DFT results

crystal & space group & case & method & remark & result & experiment \\
\hline
phenanthrene (C$_{14}$H$_{10}$) & - & under an applied pressure of 1 GPa & N12-SX & - & computed band gap 3.5 eV & - \\
Sc2CF2 & R-3m & - & r2SCAN+D3(BJ) & - & computed smallest direct gap 1.692 eV & - \\
Ag$_{3}$AlS$_{4}$ & Fmm2 & - & DFT-PBEsol & - & density of states within about 0.4 eV of the Fermi level 0.597 states/eV per atom & - \\
Mg$_{2}$SnO$_{4}$ & C2/m & - & RS-DDH & - & computed band gap 5.1 eV & - \\
B20 PtAl & P213 & -2.4% uniaxial strain along [001], other dimensions held & SCAN & - & density of states within about 0.2 eV of the Fermi level 0.175 states/eV per atom & - \\
Ag5Cu3 & I4mm & -2% uniaxial strain along [100] & DFT (LDA) & - & density of states within about 0.2 eV of the Fermi level 0.253 states/eV per atom & - \\
ZrTiPt$_{2}$Si$_{2}$ & P$\bar{4}$m2 & - & DD-RSH-CAM & - & computed smallest direct gap 1.495 eV & - \\
SnS & P4/nmm & relaxed from Cmce & rev-vdW-DF2 & - & volume 25 Å³ per atom & SnS (Pnma): volume = 24.31 Å³/atom (diffraction) \\
Ni$_{3}$GeS$_{4}$ & Amm2 & - & DFT-HSE06 & doubtful: it includes the strain energy of another functional's geometry & energy relative to the I-42m order 19.50 meV/atom & - \\
AgCu$_{2}$Cl$_{4}$ & P$\bar{4}$2m & - & PET-MAD-S 1.6 (machine-learned potential) & - & elastic constant C44 3.80 GPa; Poisson's ratio (Hill average) 0.428; longitudinal speed of sound in a polycrystal 2.662 km/s; transverse speed of sound in a polycrystal 0.947 km/s; elastic Debye temperature 111.6 K & - \\
WRuIr$_{2}$O$_{8}$ & Cmm2 & uniaxial strain ε = +3% along [100] & PET-MAD-S 1.6 (machine-learned potential) & - & volume 11 Å³ per atom & - \\
Sn$_{6}$Ge$_{7}$C$_{3}$ & Pm & - & DFT-r2SCAN & - & formation energy 0.5 eV per atom & - \\
ordered Cs₂Rb₀.₅K₀.₅Sb & No. 187 & - & DFT-HSE06 & - & lattice constant a 6.369 Å; lattice constant c 12.00 Å; density 3.545 g/cm³; mean distance to the nearest neighbour 3.828 Å & - \\
CaZnCdWO$_{6}$ & R3 & - & DFT-PBEsol & - & volume 13 Å³ per atom & - \\
vacancy-ordered double perovskite Rb$_{2}$SeBr$_{6}$ & - & uniaxial strain ε = -1.2% along [111] & DFT-HSE06 & - & computed smallest direct gap 2.869 eV; hole mass (harmonic mean over directions) 1.827 m_e; energy relative to the unstrained cell 0.320 meV/atom; uniaxial stress, positive in tension -0.236 GPa & - \\
Sn2GeC & P-6m2 & - & DFT-PBEsol & - & volume 23 Å³ per atom & - \\
Mn$_{2}$B & Fddd & [001]–[100] shear strain: +2.4% & DFT-PBEsol & - & density of states within about 0.4 eV of the Fermi level 0.972 states/eV per atom; energy relative to the unstrained cell 2.670 meV/atom; shear stress 4.191 GPa & - \\
BaSr$_{2}$Cu$_{4}$ & Immm & same cell size and shape as BaSr$_{2}$Ag$_{4}$ & DFT-r2SCAN & - & mean distance to the nearest neighbour 2.879 Å; mean distance from the Cu site to its first shell of neighbours 2.637 Å & - \\
SrMg5Ga2 & Immm & - & PET-OMAD-S (machine-learned potential) & - & bulk modulus 37 GPa & - \\
MoMn$_{2}$B$_{4}$ & Immm & - & PBEsol+DMFT & - & largest lasting moment of a d shell in the paramagnet 1.475 μB; largest instantaneous moment of a d shell 2.341 μB & - \\
SrMgO4 & C2 & - & DFT-r2SCAN & - & mean distance from the Mg site to its 8 nearest neighbours 2.273 Å & - \\
KHgN₃O₆ & R3, #146 & - & SCAN0 & - & computed smallest direct gap 4.972 eV & - \\
BaSr$_{2}$Ti$_{3}$O$_{9}$ & P4/mmm & biaxially strained by +3% in the (100) plane & DFT (LDA) & - & computed band gap 1.6 eV & - \\
Pd$_{6}$Au$_{5}$Cd & P2/m & - & MACE-MPA-0 (machine-learned potential) & - & formation energy -0.2 eV per atom & - \\